When Ge4Sn2S4TeSe in Cm (-1.5% biaxial strain in the (001) plane) is calculated with DFT (PBEsol), the atomic volume is 22 A^3/atom.

We ran rVV10 on ReSSe in P3m1 (remark: without LO-TO splitting) and found that its highest optical phonon frequency at Γ is 346 cm⁻¹.

We ran DFT (PBEsol) on CoNiB2 in Amm2 (pressurized to 8 GPa) and found that its electronic density of states near the Fermi level (within about 0.2 eV) is 0.495 states/eV per atom, its Fermi velocity averaged over the Fermi surface is 3.394 10⁵ m/s, its polarization-averaged intraband plasma energy is 4.994 eV and its direction-averaged ρλ is 7.780 10⁻¹⁶ Ω m².

We ran DFT (r2SCAN) on CdZnS2 in P-4m2 (-0.8% uniaxial strain along [001]) and found that its atomic volume is 22 A^3/atom.

When Li2InAlSe4 in I-4 is calculated with HISS, the C33 is 56.55 GPa, the C44 is 27.66 GPa, the maximum phonon frequency at Γ (simulation cell) is 370.5 cm⁻¹, the VRH Poisson's ratio is 0.297, the longitudinal sound speed in the polycrystalline material is 3.983 km/s and the transverse acoustic velocity vT in polycrystalline form is 2.141 km/s.

Experimentally, LaCuOS (P4/nmm) has a volume of 17.00 Å³/atom (diffraction). We ran DFT (r2SCAN) on LaCuOS in P4/nmm and found that its atomic volume is 17 A^3/atom.

When Ti4C2PSe in P-6m2 is calculated with DFT (r2SCAN), the atomic volume is 13 A^3/atom.

We ran HSE12s on Pd3Hf in Pm-3m and found that its calculated band gap is 0.0 eV.

We ran rVV10 on ordered MoSe0.5Te1.5 in Pm (-1.5% [100] uniaxial strain) and found that its atomic volume is 26 A^3/atom.

When PdIn (Pm-3m) is measured, the band gap is 0 eV (B2, a metal, no gap). When PdIn in Pm-3m is calculated with M06-SX, the calculated band gap is 0.0 eV.

When AgInSnSe4 in I-4 is calculated with DFT (LDA), the heat of formation is -0.3 eV per atom.

We ran SCAN on K6O2S in P-31m (pressurized to 1.5 GPa) and found that its calculated band gap is 1.2 eV.